In2Au [Fm-3m] by CHGNet 0.3.0 (machine-learned potential) → volume 25.0 Å³ per atom [expt.: volume 22.91 Å³/atom (diffraction)]
Al4V4Nb3Ta [Pmm2], +1% biaxial strain in the (001) plane by r2SCAN+SOC → volume 15.7 Å³ per atom